GGA-PBEsol run on O3-NaCoO₂, (0001) in-plane biaxial strain of +2% (remark: without LO-TO splitting) finished: top optical phonon = 559 cm-1; vs observed: unstrained NaCoO2 (alpha, three-layer hexagonal cell, R-3m): highest zone-centre phonon = 586.4 cm⁻¹ (powder, 300 K, Raman)
GGA-PBEsol run on tetragonal TaRh₂Cu (#123) finished: energy of formation = -0.5 eV/atom
GGA-PBEsol run on L12 Ni3Fe (Pm-3m), -1.2% biaxial strain in the (001) plane finished: density of states within about 0.2 eV of the Fermi level = 0.741 states/eV per atom, mean Fermi velocity = 2.965 10⁵ m/s, spin polarisation near the Fermi level = -57.83 %, largest spin moment on one atom = 2.854 μB, energy relative to the unstrained cell = 2.874 meV/atom, mean in-plane stress, positive in tension = -3.886 GPa; vs observed: unstrained Ni3Fe (Pm-3m): ordered moment = 2.97 μB (for Fe, neutron diffraction)
HSE run on rhombohedral Ba₂Mg₃Ge (#166) finished: lowest optical phonon at the zone centre (negative if imaginary) = 46.18 cm⁻¹
r²SCAN run on hexagonal LiIrTe₂ (#194) (remark: doubtful) finished: mean electronic relative permittivity = 13.86, long-wavelength refractive index (mean over directions) = 3.722
HSE run on monoclinic LiSn₂I₅ (#5) finished: calculated smallest direct gap = 1.915 eV
MACE-MPA-0 (machine-learned potential) run on rhombohedral ordered Cd₀.₄Zn₀.₆S₀.₄Te₀.₆ (#160), under 1 GPa finished: lowest optical phonon at the zone centre (negative if imaginary) = 22.20 cm⁻¹
MS1 run on rhombohedral ordered Cd₀.₅Zn₀.₅S (#160) finished: calculated smallest direct gap = 1.780 eV